With r2SCAN+rVV10, we obtain for brucite MgO2H2 a formation energy from the elements of -1.91 eV atom⁻¹. Experimentally, it has a formation enthalpy of -924.5 kJ/mol (brucite, 298 K, calorimetry).
Calculations on scheelite-type MoBaO4 (I41/a) with HSE06+D3 yield a calculated bandgap energy of 5.74 eV. Measurements on it find an optical gap of 4.5 eV (scheelite, powder, ball-milled 5 h at 500 rpm, crystallite size 24 nm, UV-Vis absorption).
With PBE, we obtain for SnCdNa2S4 (C2) a formation energy from the elements of -0.80 eV atom⁻¹.
Calculations on Heusler AlHfNi2 (Fm-3m) with LAK yield a formation energy from the elements of -0.57 eV atom⁻¹. When it is measured, the formation enthalpy is -232.8 kJ/mol (high-temperature direct synthesis calorimetry).